| Compound | Symmetry | Case | Method | Remark | Result | measured |
|---|---|---|---|---|---|---|
| Na3Lu4YAg2O10 | R-3m | interstitial He | r2SCAN | in a cell of 60 atoms | binding energy Eb of one inserted He atom -0.87 eV; volume occupied by a single inserted He atom -0.6 Å3 | - |
| W2NiRu | P4/mmm | - | r2SCAN | - | bulk modulus K 305 GPa | - |
| LaCrO3 | Pnma | - | r2SCAN | - | bulk modulus K 186 GPa | bulk modulus 188 GPa (high-pressure neutron powder diffraction at room temperature) |
| Ti7O6N3 | P-31m | - | r2SCAN | the magnetic order is undecided | net magnetization 0.04 μB per atom | - |
| CaZr35 | P6/mmm | - | r2SCAN | - | net magnetization 0.00 μB per atom | - |
| Cs2MnReN4 | Cmc21 | - | r2SCAN | - | mass per unit volume 5.50 g/cm3; energy above the convex hull of competing phases 76 meV per atom; cohesion energy 4.35 eV per atom | - |
| YBi3S6 | R-3m | - | r2SCAN+rVV10 | - | net magnetization 0.00 μB per atom | - |
| CaCo2O4 | P2/m | - | r2SCAN+rVV10 | - | bulk modulus K 169 GPa | - |
| BaTi30Mo6N39 | Cm | - | r2SCAN | - | heat of formation -1.65 eV per atom | - |
| Ba3FeNb32O56 | P1 | - | r2SCAN | - | heat of formation -2.71 eV per atom | - |
| Ni6V2O9 | P-31c | - | HSE06 | - | calculated direct gap Eg^dir 2.92 eV; mass per unit volume 6.10 g/cm3; energy above the convex hull of competing phases 44 meV per atom | - |
| YScSiS | Cmcm | - | PBEsol | - | shear modulus 62 GPa; E 155 GPa | - |